{"compound": "CsInSnTe4", "space_group": "I-4", "method": "r²SCAN", "density [g/cm3]": 4.70, "energy relative to competing phases [meV per atom]": 16, "atomisation energy per atom [eV per atom]": 2.81}
{"compound": "anatase-type ZrO2", "space_group": "I41/amd", "method": "r²SCAN+rVV10", "density [g/cm3]": 4.78, "energy relative to competing phases [meV per atom]": 76, "atomisation energy per atom [eV per atom]": 7.62, "experiment": "ZrO2 (phase not stated): cohesive energy = 7.573 eV per atom (heats of formation); ZrO2 (α, monoclinic, P21/c): density = 5.68 g/cm³ (293 K)"}
{"compound": "Mg6NiGa2", "space_group": "P-62m, #189", "method": "GGA-PBE", "ω_p,min over all directions [eV]": 5.05, "highest Drude plasma frequency along any direction [eV]": 5.57, "RMS Fermi velocity v_F,rms [10⁵ m/s]": 7.16, "resistivity–mean free path product [10⁻¹⁶ Ω m²]": 13.9, "best-axis resistivity scaling figure of merit ρ_0 × λ [10⁻¹⁶ Ω m²]": 13.3, "resistivity–mean free path product along the least favorable axis [10⁻¹⁶ Ω m²]": 14.3}
{"compound": "Sr2OI2", "space_group": "Ibam, #72", "system": "temperature: 300", "method": "Boltzmann equation in r²SCAN+rVV10", "direction-averaged lattice thermal conductivity κ_L at room temperature from dispersion-corrected r2SCAN [W/m-K]": 0.98, "lowest principal lattice thermal conductivity at room temperature from the phonon Boltzmann equation with r2SCAN force constants [W/m-K]": 0.60, "max/min LTC anisotropy at room temperature (DFT-r2SCAN + BTE)": 2.76, "mean phonon Γ/ω at room temperature (r2SCAN BTE) [%]": 4.2, "fractional contribution of intermode tunnelling to κ_ph at room temperature from the phonon Boltzmann equation in r2SCAN [%]": 16}
{"compound": "TlReO4", "space_group": "Pnma, #62", "method": "r²SCAN", "electronic dielectric constant": 3.40, "frequency of the lowest Γ-point optical mode [cm-1]": -39, "highest optical phonon frequency for q → 0 including the nonanalytic term [cm-1]": 1000}
{"compound": "Sr2RuH6", "space_group": "Fm-3m, #225", "method": "r²SCAN", "volume [Å^3/atom]": 12.2, "experiment": "volume = 12.19 Å³/atom (diffraction)"}
{"compound": "Bi2MgTiO6", "space_group": "R3, #146", "method": "HSE", "net magnetization [Bohr magnetons per atom]": 0.00}
{"compound": "PtTe", "space_group": "R-3m, #166", "method": "r²SCAN", "volume [Å^3/atom]": 24.6, "experiment": "volume = 22.65 Å³/atom (diffraction)"}
{"compound": "Li2GeS3", "space_group": "Cc", "method": "r²SCAN", "density [g/cm3]": 2.49, "energy relative to competing phases [meV per atom]": -19, "atomisation energy per atom [eV per atom]": 3.68}
{"compound": "SrYB4", "space_group": "P6/mmm, #191", "method": "r²SCAN, for the best-conducting or the mean polarisation", "first plasmon energy E_p (best-conducting or mean polarisation) [eV]": 15.77}
{"compound": "Ga4GeSiS2", "space_group": "I-4, #82", "method": "r²SCAN", "remark": "without LO-TO splitting", "ω_max(Γ) [cm-1]": 398}
{"compound": "roquesite (CuInS2)", "method": "HSE", "theoretical bandgap energy [eV]": 1.22, "experiment": "band gap = 1.53 eV (bulk)"}
{"compound": "vacancy-ordered double perovskite K2PdCl6", "space_group": "Fm-3m, #225", "method": "r²SCAN+rVV10 with independent particles and r²SCAN+rVV10's gap, where absorption reaches 1 per μm", "remark": "by direct transitions alone, 0.63 eV above the indirect gap", "absorption onset (α = 1 μm⁻¹) [eV]": 1.85}
{"compound": "KWO2N", "space_group": "Pma2, #28", "method": "r²SCAN+rVV10", "net magnetization [Bohr magnetons per atom]": 0.00}
{"compound": "fresnoite (Ba2TiSi2O8)", "method": "r²SCAN", "maximum electromechanical coupling coefficient k_t² [%]": 8.2, "maximum longitudinal piezoelectric coefficient d_33 [pC/N]": 18.2, "maximum longitudinal piezoelectric stress coefficient [C/m2]": 1.06, "largest thin-film transverse piezoelectric coefficient e31,f [C/m2]": 1.09, "highest longitudinal piezoelectric g constant [mV m/N]": 136.8, "maximum energy harvesting figure of merit e31,f²/ε [GPa]": 9.4}
{"compound": "Rb2H", "space_group": "R-3m", "method": "r²SCAN+rVV10, from the optical spectrum", "plasma frequency of the conduction electrons [eV]": 2.35}
{"compound": "TaWB3", "space_group": "Cmcm, #63", "method": "GGA-PBEsol", "net magnetization [Bohr magnetons per atom]": 0.00}
{"compound": "BiScO3", "space_group": "R3c, #161", "method": "QSGW", "theoretical bandgap energy [eV]": 5.47}
{"compound": "Na3Li4Mg3Cl13", "space_group": "P63", "method": "r²SCAN", "remark": "without LO-TO splitting", "ω_max(Γ) [cm-1]": 432}
{"compound": "Y2Zr3O9", "space_group": "P1, #1", "method": "r²SCAN", "volume [Å^3/atom]": 12.5}
{"compound": "YAs2O4Cl", "space_group": "Amm2, #38", "method": "r²SCAN+rVV10", "density [g/cm3]": 4.51, "energy relative to competing phases [meV per atom]": 94, "atomisation energy per atom [eV per atom]": 5.00}
{"compound": "(HF)3(NF3)", "space_group": "R3", "method": "HSE", "theoretical minimum direct energy gap [eV]": 9.39}
{"compound": "Sc3O3(BO3)", "space_group": "P63/m, #176", "method": "r²SCAN", "net magnetization [Bohr magnetons per atom]": 0.00}
{"compound": "CuTh2Te6", "space_group": "Pm, #6", "method": "LDA", "volume [Å^3/atom]": 29.5}